Calculated properties

## Ga2CdO4 spinel
r2SCAN meta-GGA results
average volume per atom: 11.4 Å^3/atom

## higher manganese silicide Mn4Si7
DFT (PBEsol) results
average volume per atom: 11.6 Å^3/atom
measured: volume = 12.12 Å³/atom (diffraction)

## CaRh6Ge4 (space group P-6m2)
r2SCAN meta-GGA results
average volume per atom: 15.4 Å^3/atom

## orthorhombic IrZrP (space group Pnma)
r2SCAN meta-GGA results
average volume per atom: 15.4 Å^3/atom

## trigonal V5Rb3O14 (space group P31m)
r2SCAN meta-GGA results
average volume per atom: 15.8 Å^3/atom
measured: volume = 15.78 Å³/atom (293 K, diffraction)

## tetragonal Ta2AlO6 (space group P42/mnm)
r2SCAN meta-GGA results
average volume per atom: 10.7 Å^3/atom

## orthorhombic SbAsSe3 (space group Pnma)
r2SCAN+D4 results
average volume per atom: 26.8 Å^3/atom

## tetragonal ZnCu2SiTe4 (space group I-4)
HSE06+D3 results
average volume per atom: 25.5 Å^3/atom

## trigonal VTiSiC (space group P-3m1)
r2SCAN meta-GGA results
average volume per atom: 12.0 Å^3/atom

## tetragonal Ta3K4O10 (space group I4/mmm)
r2SCAN meta-GGA results
average volume per atom: 14.0 Å^3/atom

## triclinic ReIn8Mg7F40 (space group P-1)
r2SCAN meta-GGA results
average volume per atom: 13.4 Å^3/atom

## triclinic CdHg7Sr8S16 (space group P-1)
HSEsol results
average volume per atom: 26.4 Å^3/atom

## zinc-blende ZnS (space group F-43m)
HSE06+D3 results
average volume per atom: 19.2 Å^3/atom
measured: volume = 19.78 Å³/atom (diffraction)

## orthorhombic MnCaO3
r2SCAN+U results
average volume per atom: 10.3 Å^3/atom

## LaPt2Si2 (space group I4/mmm)
r2SCAN meta-GGA results
average volume per atom: 18.4 Å^3/atom

## trigonal Ti7PtBa8O24 (space group P3m1), spin-unpolarized
r2SCAN meta-GGA results
average volume per atom: 13.3 Å^3/atom

## YFeW2O8 (space group P-1)
r2SCAN+U results
average volume per atom: 12.0 Å^3/atom

## monoclinic Y8C5 (space group C2/m)
r2SCAN meta-GGA results
average volume per atom: 20.9 Å^3/atom

## hexagonal AlCu5 (space group P-62m)
r2SCAN meta-GGA results
average volume per atom: 11.8 Å^3/atom

## Ca3Zn3Te2O12 (space group Ia-3d)
HSE06 hybrid DFT results
average volume per atom: 12.5 Å^3/atom
measured: volume = 12.60 Å³/atom (diffraction)

## Dy3TeSe2 (space group Immm)
r2SCAN+rVV10 results
average volume per atom: 25.0 Å^3/atom

## trigonal GaSrSiH (space group P3m1)
r2SCAN meta-GGA results
average volume per atom: 18.7 Å^3/atom
measured: volume = 19.00 Å³/atom (diffraction)

## monoclinic Hg3TeSe2 (space group Cc)
r2SCAN+rVV10 results
average volume per atom: 30.8 Å^3/atom

## monoclinic TiZrO4 (space group P2/c)
HSE06 hybrid DFT results
average volume per atom: 10.5 Å^3/atom